First-principles data

monoclinic Al2GaIn2P5 [Cm, no. 8] by HSE06@PBE → computed smallest valence-to-conduction band gap at the same k-point 2.464 eV
orthorhombic TlAgTe [Pnma, no. 62], (010) facet, 9.7 Å film by DFT (r2SCAN) → computed smallest valence-to-conduction band gap at the same k-point 1.274 eV
tetragonal HfSnO4 [I41md, no. 109], (110) facet, 4.8 Å film by PBE0@PBE → computed smallest valence-to-conduction band gap at the same k-point 4.840 eV
alpha-quartz silicon(IV) oxide [P3221, no. 154], (0001) facet, 9.1 Å film by DFT (PBEsol) → computed smallest valence-to-conduction band gap at the same k-point 3.725 eV; vs experimental value: bulk SiO2 (P42/mnm): optical gap = 8.75 eV (single crystal, 290 K, optical absorption threshold)
fergusonite yttrium orthoniobate, (110) facet, 14.4 Å film by HSE06@PBE → computed smallest valence-to-conduction band gap at the same k-point 5.623 eV; vs experimental value: bulk YNbO4 (monoclinic fergusonite, C2/c): band gap = 4.56 eV (powder, 300 K, diffuse reflectance)
TlSe-type thallium indium sulfide [I4/mcm, no. 140], (100) facet, 3.9 Å film by HSE06@PBE → computed smallest valence-to-conduction band gap at the same k-point 2.133 eV; vs experimental value: bulk TlInS2 (monoclinic layered, C2/c): smallest direct gap = 2.28 eV (300 K, optical measurements)
hexagonal lithium niobite [P63/mmc, no. 194] by hybrid DFT (HSE06) → computed smallest valence-to-conduction band gap at the same k-point 2.412 eV
rhombohedral SiGe [R-3m, no. 166] by DFT (PBEsol) → computed smallest valence-to-conduction band gap at the same k-point 0.880 eV
tetragonal hafnium(IV) silicate [I41/amd, no. 141], (110) facet, 9.4 Å film by HSE06@PBE → computed smallest valence-to-conduction band gap at the same k-point 6.203 eV
MgCdZnTe3 [P3m1], (11-20) surface, 6.8 Å film by WC → computed smallest valence-to-conduction band gap at the same k-point 1.968 eV
trigonal ZnCdS2 [P3m1, no. 156], (11-20) facet, 3.9 Å film by DFT (PBE) → computed smallest valence-to-conduction band gap at the same k-point 2.680 eV
BN [P-6m2], sheet, 3 layers by HSE06@PBE → computed smallest valence-to-conduction band gap at the same k-point 5.959 eV; vs experimental value: BN (hexagonal (h-BN), P63/mmc): smallest direct gap = 6.45 eV (film, doped, 300 K, photocurrent excitation spectroscopy)